Simulation summary

| crystal | symmetry | theory | remark | highest Γ-point phonon frequency [1/cm] | measured |
|---|---|---|---|---|---|
| skutterudite CoAs<sub>3</sub> | - | rVV10 | without LO-TO splitting | 293 | - |
| 9R-BaRuO<sub>3</sub> | R-3m | r²SCAN | without LO-TO splitting | 639 | highest zone-centre phonon 625 cm⁻¹ (9-layer polytype, single crystal, 300 K, Raman scattering) |
| chalcopyrite ZnGeP<sub>2</sub> | I-42d | MS2 | without LO-TO splitting | 407 | highest zone-centre phonon 399 cm⁻¹ (optical phonon spectroscopy) |
| monoclinic Cu<sub>2</sub>SnS<sub>3</sub> | - | MS2 | without LO-TO splitting | 344 | - |
| tetragonal BiOCl | P4/nmm | HSE06+D3 | without LO-TO splitting | 501 | - |
| Aurivillius-phase SrBi<sub>2</sub>Nb<sub>2</sub>O<sub>9</sub> | Cmc2<sub>1</sub> | rVV10 | without LO-TO splitting | 839 | - |
| CaF2 | Fm-3m | HSE06+D3 | without LO-TO splitting | 332 | highest zone-centre phonon 320 cm⁻¹ (fluorite, Raman spectroscopy) |
| rutile MnF<sub>2</sub> | P4<sub>2</sub>/mnm | GGA-PBEsol | without LO-TO splitting | 452 | highest zone-centre phonon 480.5 cm⁻¹ (rutile, antiferromagnetic, 5 K, Raman scattering) |
| EuPd<sub>2</sub>Si<sub>2</sub> | I4/mmm | r2SCAN0 | without LO-TO splitting | 363 | highest zone-centre phonon 339 cm⁻¹ (tetragonal ThCr2Si2-type, single crystal, 300 K, Raman scattering) |
| spinel ZnFe2O4 | Fd-3m | RPBE | without LO-TO splitting | 578 | highest zone-centre phonon 647 cm⁻¹ (spinel, 300 K, Raman spectroscopy) |
| zinc-blende InAs | F-43m | optB88-vdW | without LO-TO splitting | 201 | highest zone-centre phonon 221.8 cm⁻¹ (polycrystal, 295 K, micro-Raman) |
| monoclinic CuO | C2/c | GGA-PBEsol | without LO-TO splitting | 541 | highest zone-centre phonon 633.5 cm⁻¹ (monoclinic tenorite, powder, in situ Raman) |
| RuO<sub>2</sub> | P4<sub>2</sub>/mnm | HSEsol | without LO-TO splitting | 810 | highest zone-centre phonon 716 cm⁻¹ (rutile, single crystal, B2g, highest of Raman-active modes only, Raman scattering) |
| 1T-PtS<sub>2</sub> | - | SCAN | without LO-TO splitting | 347 | PtS2 (P-3m1): highest zone-centre phonon 343 cm⁻¹ (film, Raman) |
| B1 RbCl | - | RPBE | without LO-TO splitting | 84 | RbCl (Fm-3m): highest zone-centre phonon 118 cm⁻¹ (film, far-infrared transmission) |
| trippkeite (CuAs<sub>2</sub>O<sub>4</sub>) | - | r2SCAN+U | without LO-TO splitting | 798 | highest zone-centre phonon 810 cm⁻¹ (micro-Raman) |
| Ta<sub>3</sub>N<sub>5</sub> | Cmcm | PBEsol, harmonic, on the crystal relaxed again in that | without LO-TO splitting | 884 | Ta3N5 (orthorhombic Ta3N5, Cmcm): highest zone-centre phonon 910 cm⁻¹ (film, 300 K, Raman spectroscopy) |
| sulvanite Cu<sub>3</sub>VS<sub>4</sub> | P-43m | PET-OMat, harmonic, on a structure that the potential relaxed and DFT didn't | without LO-TO splitting | 437 | - |
| InTe | Fm-3m | B3LYP | without LO-TO splitting | 56 | - |
| rock-salt AgBr | Fm-3m | AM05 | without LO-TO splitting | 77 | highest zone-centre phonon 79 cm⁻¹ (290 K, far-infrared reflection) |
| 3R-CuInO<sub>2</sub> | - | vdW-DF-cx | without LO-TO splitting | 650 | highest zone-centre phonon 678 cm⁻¹ (3-layer polytype, powder, Raman) |
| SbSeI | Pnma | LAK | without LO-TO splitting | 220 | SbSeI (Pnma): highest zone-centre phonon 206 cm⁻¹ (film, Raman scattering) |
| ZnWO4 | P2/c | r2SCAN0 | without LO-TO splitting | 951 | highest zone-centre phonon 906.9 cm⁻¹ (wolframite, highest Raman-active mode (Ag); infrared modes not listed, Raman spectroscopy) |
| K2SO4 | Pnma | revPBE+D3 | without LO-TO splitting | 1118 | highest zone-centre phonon 1146 cm⁻¹ (powder, Raman) |